* trigonal LaH2I in P-3m1, nanosheet, 1 layer thick: rVV10 E_vac − E_CBM 3.98 eV
* orthorhombic Fr2Pd3Te4 in Fmmm, Ba dopant on a Fr site, substituted fraction x = 1/8: DFT-r2SCAN theoretical maximum gap around the Fermi energy 0.652 eV, theoretical energy of the lowest unoccupied state relative to the highest occupied state 0.000 eV
* LiMnCl3 in R-3: r²SCAN+rVV10 transverse sound velocity vt of the polycrystalline aggregate 2.453 km s⁻¹, Debye temperature (elastic) 300.4 K
* Hf3Ga3AlTl5 in F222: SevenNet-0 (machine-learned potential) highest Γ-point phonon frequency of the simulation cell 234.0 cm-1, ΔH_mix relative to HfGaAl2 (I4/mmm) and HfGaTl2 (I4/mmm) 30.41 meV atom⁻¹
* orthorhombic Y2GeAs in Cmcm, (001) slab, 7.9-Å-thick slab: DFT-r2SCAN work function 3.27 eV
* cubic CdZn3O4 in P-43m: DFT-HSE06 theoretical maximum gap around the Fermi energy 1.888 eV, theoretical energy of the lowest unoccupied state relative to the highest occupied state 1.888 eV; vs experimental value: CdZn3O4 (alloy, P63mc): band gap = 2.46 eV (film, near-band-edge luminescence)
* monoclinic B2PAs in Cm, Se dopant on a P site, +1.2% equibiaxial strain in (10-10) ∥ cubic {211}, replacing 1 in every 9: DFT-HSE06 (remark: doubtful) substitution energy E_sub 2.58 eV
* tetragonal BaPtAl6 in P4/mmm, neutral H interstitial, 32-atom supercell, elemental reference states: DFT-HSE06 (remark: doubtful: it includes the strain energy of another functional's geometry) defect formation energy 0.11 eV
* orthorhombic Ag3PSe4 in Pmn2_1, Ni dopant on a P site, substituted fraction x = 1/4: DFT-r2SCAN lattice parameter a 7.904 Å, unit-cell parameter b 7.196 Å, cell length c 6.705 Å, average nearest-neighbor distance at the 4-coordinate dopant site 2.281 Å, per-atom volume change ΔV/V0 -2.247 %
* Si in Ia-3, Mg substituting for Si, 1 in 64: rev-vdW-DF2 (remark: doubtful: it includes the strain energy of another functional's geometry) substitution energy E_sub 1.15 eV
* trigonal ZrTa5Al2C4 in P-3m1: r²SCAN+SOC density of electronic states g(E) within roughly 0.4 eV on either side of the Fermi level 0.239 states/eV per atom
* wurtzite MnTe, (11-20) slab, 8.9-Å-thick slab: DFT-r2SCAN (remark: not the ground state; doubtful: it includes the strain energy of another functional's geometry) surface formation energy 0.35 J/m²